formula, space group, method, mean atomic volume [Å3/atom], expt.
monoclinic AuTe2Y, Cc, r2SCAN+rVV10, 30, -
monoclinic CoSc2Si3, Cm, r2SCAN, 15, -
LiCo2F6, P42nm, r2SCAN+U, 11, -
triclinic C12H13N3S, P-1, r2SCAN+rVV10, 9, -
Mg3Ag4Al4, Immm, r2SCAN, 19, -
NpOSe, P4/nmm, r2SCAN, 18, "volume 17.31 Å³/atom (100 K, diffraction)"
L12 Al3Sc, Pm-3m, r2SCAN, 17, -
monoclinic Hf4In3N3Y2, C2/c, r2SCAN, 18, -